{"formula": "BiSbI6", "sg": "P312", "case": "sheet, 1 layer", "xc": "HSE06@PBE", "calculated electronic band gap [eV]": 2.95}
{"formula": "HfTaNbC3 (11-20)", "sg": "P3m1", "case": "9.5 Å slab", "xc": "PBEsol", "surface formation energy [J/m²]": 3.65}
{"formula": "MgHgS2", "sg": "P-4m2", "case": "neutral sulfur vacancy, 32-atom supercell, elemental reference states", "xc": "PET-MAD-S 1.6 (machine-learned potential)", "formation enthalpy [eV]": 2.35}
{"formula": "4H-SnS2", "sg": "P63mc", "case": "sheet, 1 layer", "xc": "HSE06", "calculated electronic band gap [eV]": 2.43, "observed": "bulk SnS2 (4-layer polytype, P63mc): band gap 2.22 eV (optical absorption)"}
{"formula": "SnO", "sg": "Pmn21", "case": "2D slab, 1-layer slab", "xc": "PBEsol+D3", "CBM depth below vacuum [eV]": 2.84, "observed": "SnO (P4/nmm): electron affinity 3.8 eV (printed film about 4 nm thick, UPS)"}
{"formula": "Rb3As", "sg": "P63/mmc", "case": "germanium replacing arsenic, substitution level 1/6", "xc": "PBEsol", "remark": "doubtful", "density of electronic states g(E) within roughly 0.4 eV on either side of the Fermi level [states/eV per atom]": 0.323}
{"formula": "Sn4Si3GeO16", "sg": "Imm2", "xc": "PBE", "average bond length from Si to its 6 closest atoms [Å]": 1.853}
{"formula": "Zn2SO", "sg": "P-4m2", "xc": "r2SCAN", "remark": "doubtful: it includes the strain energy of another functional's geometry", "alloy formation enthalpy from the F-43m parent compounds ZnO and ZnS [meV atom⁻¹]": 107.7}